DFT results

At the SevenNet-l3i5 (machine-learned potential) level, LaTiPt$_2$Ge$_2$ in #164 shows a compression modulus of 116 GPa.
According to PET-MAD-S 1.6 (machine-learned potential), Zr$_{12}$In$_2$BiAs in #202 has a compression modulus of 93 GPa.
According to HSE06, Mo$_3$Mg in #223 has a compression modulus of 210 GPa.
At the PBEsol level, CsNa$_2$AsSe$_4$ in #121 (on the lattice of CsNa2SbSe4) shows a compression modulus of 15 GPa.
At the r²SCAN level, rutile HfO$_2$ in #136 shows a compression modulus of 235 GPa. Experiment gives HfO2 (PbCl2 type, Pnma) a bulk modulus of 340 GPa.
According to SevenNet-l3i5 (machine-learned potential), ReRu$_3$Co$_2$ in #38 has a compression modulus of 283 GPa.
According to PET-OMat-S (machine-learned potential), SrAuBi in #194 has a compression modulus of 43 GPa.
At the PBEsol level, MnCo$_2$Al$_3$ in #123 shows a compression modulus of 174 GPa.
According to PBEsol, chalcopyrite CdGeP2 in I-42d has a compression modulus of 75 GPa.
At the PET-MAD-S 1.6 (machine-learned potential) level, PdSiS in #29 shows a compression modulus of 120 GPa.
According to PBEsol, β-Co has a compression modulus of 250 GPa. When Co (Fm-3m) is measured, the bulk modulus is 187 GPa (fcc).
According to PET-OMat-S (machine-learned potential), cubic Li$_2$S has a compression modulus of 41 GPa. In the lab, it shows a bulk modulus of 41 GPa.
At the BEEF-vdW level, RbLiGeF$_6$ in #149 shows a compression modulus of 27 GPa.
At the rev-vdW-DF2 level, ZrSHCl in #160 shows a compression modulus of 50 GPa.
At the optB88-vdW level, NbPt3 in Pm-3m (on the lattice of NbIr3) shows a compression modulus of 337 GPa.
At the MACE-MPA-0 (machine-learned potential) level, IrCoGa$_2$ in #123 shows a compression modulus of 206 GPa.
According to PET-OMat-S (machine-learned potential), ordered GaP$_{0.875}$Sb$_{0.125}$ in #121 has a compression modulus of 69 GPa.
According to PET-OMat-S (machine-learned potential), CoAg$_4$Cu$_5$ in #156 has a compression modulus of 117 GPa.
At the PET-OMAD-S (machine-learned potential) level, Nb5Cu3 in P4/mmm shows a compression modulus of 165 GPa.
According to EAM (force field), Ti3Pb in Pm-3m has a compression modulus of 107 GPa.
According to r²SCAN, Ga$_4$C$_3$ in #166 has a compression modulus of 147 GPa.
According to PET-MAD-S 1.6 (machine-learned potential), Zn$_6$S$_2$Se$_3$Te in #6 has a compression modulus of 62 GPa.
At the PBEsol level, Ba$_2$TiO$_3$H in #71 shows a compression modulus of 98 GPa.
At the MACE-MPA-0 (machine-learned potential) level, W$_2$Co$_3$PtNi$_2$ in #25 (on the lattice of Fe2Co3PtNi2) shows a compression modulus of 313 GPa.
According to Stillinger-Weber (force field), ordered ZnSe$_{0.2}$Te$_{0.8}$ in #119 has a compression modulus of 59 GPa.
According to PBEsol, LiCa2AlSe4 in I-4 has a compression modulus of 26 GPa.
According to PBEsol, TaSn$_2$ in #181 has a compression modulus of 129 GPa.
At the PBEsol level, BaGd$_2$Se$_3$ in #164 (on the lattice of BaLa2Se3) shows a compression modulus of 40 GPa.
At the EAM (force field) level, Ni$_2$Ag$_2$Cu$_3$Al$_3$ in #8 shows a compression modulus of 99 GPa.
At the MACE-MPA-0 (machine-learned potential) level, ScPbIO$_6$ in #149 (on the lattice of GaPbIO6) shows a compression modulus of 110 GPa.
According to PET-OMat-S (machine-learned potential), CaPb$_4$Se$_5$ in #87 has a compression modulus of 46 GPa.
According to PBEsol, Sc$_4$Ag$_2$PdAl in #166 has a compression modulus of 96 GPa.